DFT results

Sc2GaAl2N5 in R3m, neutral Sc vacancy (site 2 of 2), 40-atom cell, from the pure elements
functional: PET-OMat-S (machine-learned potential)
formation energy: 8.0 eV

ordered Mg0.5Zn0.25Hg0.25Se in Cm
functional: MACE-MPA-0 (machine-learned potential)
volume: 27 Å³/atom

WC-type ZrSe in P-6m2, neutral interstitial oxygen atom, periodic cell with 54 atoms
functional: DFT-HSE06
density of states within about 0.4 eV of the Fermi level: 0.105 states/eV per atom

BPSe4 in I-4, (100) surface, 5.6 Å film
functional: DFT-r2SCAN
mean distance to the nearest neighbour: 2.085 Å
distance between the film's outermost nuclei: 4.757 Å
shortest distance between two atoms: 2.000 Å

AgCu5(110) in Amm2, film 5.5 angstroms in thickness
functional: DFT-PBEsol
surface energy: 1.7 J/m2

Co4Cu, (110) film, about 12 Å thick ({210} on the underlying cubic axes)
functional: DFT-r2SCAN
work function: 4.4 eV

Pt4Ni5 in I4/mmm
functional: EAM (force field)
remark: without LO-TO splitting
highest zone-center phonon: 250 cm-1

YPtAg2 in I4/mmm
functional: N12
computed band gap: 0.0 eV

Zr6AlCrO2 in Amm2
functional: vdW-DF3-opt1
volume: 17 Å³/atom

Ta2NbRu3GeSi2 in Amm2
functional: DFT-HSE06
remark: doubtful: it includes the strain energy of another functional's geometry
formation energy: -0.7 eV/atom

SrMgPdSi2 in I-4m2, neutral palladium-on-magnesium antisite defect, periodic cell with 25 atoms
functional: r2SCAN+rVV10
density of states within about 0.4 eV of the Fermi level: 0.379 states/eV per atom

MnFeAs(110) in F-43m, film 3.8 angstroms in thickness
functional: DFT-PBEsol
remark: doubtful
computed band gap: 0.0 eV

MnCo5Al4 in P4/mmm, neutral cobalt monovacancy (site 1 of 3), periodic cell with 40 atoms
functional: DFT-PBEsol
density of states within about 0.4 eV of the Fermi level: 0.579 states/eV per atom
spin polarisation near the Fermi level: 35.94 %
net spin moment of the cell: 17.5 μB
largest spin moment on one atom: 2.614 μB

ordered GaTe0.25Se0.25S0.5, neutral sulfur-on-selenium antisite defect in a sheet, periodic cell with 32 atoms
functional: DFT-HSE06
remark: doubtful
ionization potential: 6.1 eV

Bi3InS6 in Cmc21, fluorine-for-sulfur substitution (site 1 of 4), 1-in-24 replacement
functional: DFT-HSE06
computed widest gap near the Fermi level: 1.804 eV
computed gap between filled and empty levels: 0.000 eV

CsTlBr2 in R-3m, neutral Cs vacancy, 28-atom cell, from the pure elements
functional: DFT-PBEsol
formation energy: 4.1 eV

beta-AgGaO2
functional: SCAN+rVV10
computed band gap: 0.6 eV
experimental value: band gap = 2.19 eV (powder)

Na3AgAu2C6 in C2/m
functional: DFT-HSE06
elastic Debye temperature: 267.7 K

CaCu8As4 in I4/m
functional: DFT-r2SCAN
density of states within about 0.4 eV of the Fermi level: 0.296 states/eV per atom

HfPtS4 in P-3m1, neutral platinum monovacancy, relative to the pure elements, supercell of 24 atoms
functional: PET-OMat-S+D3(BJ) (machine-learned potential)
formation energy: 3.8 eV

LiCaSb(001) in Pnma, film 4.1 angstroms in thickness
functional: DFT (LDA)
ionization potential: 3.5 eV

In5S7 in C2/m, selenium-for-sulfur substitution (site 3 of 4), 1-in-21 replacement
functional: PET-OMat-S (machine-learned potential)
substitution energy: 0.1 eV

BaOsCoO6(11-20) in P312, film 5.1 angstroms in thickness
functional: DFT-r2SCAN
computed band gap: 0.8 eV

Ca3Pd2Ag in P4/mmm, neutral calcium monovacancy (13-fold site), relative to the pure elements, supercell of 24 atoms
functional: r2SCAN+SOC
remark: doubtful: it includes the strain energy of another functional's geometry
formation energy: 2.0 eV

Mn2Cr3AlS8 in R-3m, neutral S vacancy (next to 1 Al, 2 Cr and 1 Mn), 28-atom cell
functional: r2SCAN+rVV10
net spin moment of the cell: 2 μB
largest spin moment on one atom: 4.648 μB

V2IrCoSi2 in Pm, neutral vanadium monovacancy (site 1 of 8), relative to the pure elements, supercell of 48 atoms
functional: DFT-r2SCAN
formation energy: 4.4 eV

TlCdAsBr6 in P312
functional: DFT-PBEsol
volume: 33 Å³/atom

ordered Mg0.5Zn0.5Te0.125S0.125Se0.75 in Cm
functional: PBE0-1/3
remark: doubtful: it includes the strain energy of another functional's geometry
energy of mixing from Mg2Zn2SSe3 and Mg2Zn2TeSe3 in the R3m structure: -0.512 meV/atom

Cu2CdSiS2Se2(110) in Fmm2, film 8.3 angstroms in thickness
functional: DFT-PBEsol
ionization potential: 5.5 eV

Au6In2Sn in C2/m, neutral gold monovacancy (next to 5 Au, 4 In and 1 Sn), periodic cell with 27 atoms
functional: DFT-PBEsol
density of states within about 0.4 eV of the Fermi level: 0.338 states/eV per atom

Ba4AgGe in C2/c, (001) surface, 12.3 Å film
functional: DFT-HSE06
remark: doubtful: it includes the strain energy of another functional's geometry
surface energy: 0.4 J/m2

Ti2Pd2GaBi in I-42d, neutral Ti-on-Bi antisite, 24-atom cell, from the pure elements
functional: PET-OMat-S (machine-learned potential)
formation energy: 1.8 eV